Computed values

MgRh2Al (Fm-3m) by MACE-MPA-0 (machine-learned potential) => cell volume per atom 14.3 A^3/atom
Bi2 Cu4 Na1 (No. 166) by GGA-PBE => cell volume per atom 20.7 A^3/atom
rock-salt niobium(IV) carbide, (001) biaxial strain, ε = +2.25% by MEAM (force field) => cell volume per atom 12.2 A^3/atom; vs lab value: unstrained NbC (Fm-3m): volume = 11.16 Å³/atom (diffraction)
ordered Sn0.2Si0.8C (No. 44) by PET-OMAD-S (machine-learned potential) => cell volume per atom 11.3 A^3/atom